Calculated properties

Experiment gives In6S7 (P21/m) a volume of 22.86 Å³/atom (diffraction). At the DFT-r2SCAN level, In₆S₇ (hexaindium heptasulfide) (P2₁/m) shows an atomic volume of 23.4 Å³/atom. At the r²SCAN+rVV10 level, Ag₂CdGeS₃Se (Cm) shows an atomic volume of 23.4 Å³/atom.